DFT results

| Compound | Space group | Theory | Volume [Å³ per atom] | observed |
|---|---|---|---|---|
| InSm3C | Pm-3m, no. 221 | r2SCAN | 25.7 | - |
| Cd3Te2S | P3m1, no. 156 | r2SCAN+rVV10 | 31.2 | - |
| Nb13Ti3 | Amm2, no. 38 | r2SCAN | 17.9 | - |
| ZrPt7Sr8Te8O48 | P312, no. 149 | r2SCANh | 14.2 | - |
| CuAgP2S2 | P21/m, no. 11 | r2SCAN | 18.9 | - |
| fluorite-type Sn2Pt | - | r2SCAN | 22.7 | volume = 22.19 Å³/atom (diffraction) |
| cubic Na2S | - | r2SCAN | 22.9 | volume = 23.39 Å³/atom (diffraction) |
| Ga2Ca5As6 | Pbam, no. 55 | r2SCAN | 23.9 | volume = 23.90 Å³/atom (diffraction) |
| W18FeZn17N36 | C2/m, no. 12 | r2SCAN | 9.8 | - |
| Sc6Au5Zn | Cmmm | r2SCAN | 19.3 | - |
| K3AuSn4 | Pmmn | r2SCAN | 36.3 | - |
| VCuRb2S4 | Fddd, no. 70 | r2SCAN | 26.9 | volume = 26.55 Å³/atom (293 K, diffraction) |
| AgPd2Mg | Fm-3m, no. 225 | r2SCAN | 15.8 | - |
| In8ZnY7Te16 | Cm, no. 8 | HSEsol | 31.9 | - |
| MgLi2Si | P-43m, no. 215 | r2SCAN | 16.0 | - |
| IrNb | Pmma, no. 51 | r2SCAN | 15.9 | IrNb (P4/mmm): volume = 15.67 Å³/atom (diffraction) |
| BeCdGe2N4 | I-4, no. 82 | r2SCAN | 11.1 | - |
| BaZnCO3F2 | P63/m, no. 176 | HSE06 | 12.8 | volume = 12.56 Å³/atom (diffraction) |
| Tb2Er3Ge4 | P21/c | r2SCAN | 23.6 | - |
| BaCs6Br8 | R-3, no. 148 | r2SCAN+rVV10 | 44.5 | - |
| W2CaO6 | Pnma, no. 62 | HSE06 | 12.8 | - |
| AlLaGe2O7 | P21/c, no. 14 | r2SCAN | 12.5 | - |
| Zn3IrSr3 | C2/m, no. 12 | r2SCAN+rVV10 | 26.5 | - |
| CuIrGd | Pnma, no. 62 | r2SCAN | 18.3 | - |